{"formula": "monoclinic Ti3O5(OH)2", "sg": "C2/m", "xc": "rev-vdW-DF2", "lattice constant a [Å]": 15.995, "lattice constant b [Å]": 3.740, "lattice constant c [Å]": 9.455, "cell angle β [degrees]": 98.73}
{"formula": "cubic Sc2O3", "xc": "r²SCAN", "lattice constant a [Å]": 9.836, "measured": "a = 9.86 Å"}
{"formula": "rock salt BaTe", "sg": "Fm-3m", "xc": "RPBE", "lattice constant a [Å]": 7.168, "measured": "a = 6.99 Å (powder, X-ray diffraction)"}
{"formula": "orthorhombic Cu2ZnSiS4", "sg": "Pmn21", "xc": "r²SCAN+D3", "lattice constant a [Å]": 7.267, "lattice constant b [Å]": 6.371, "lattice constant c [Å]": 6.086, "measured": "a = 7.437, b = 6.4, c = 6.139 Å (296 K, diffraction, on the paper's own axes)"}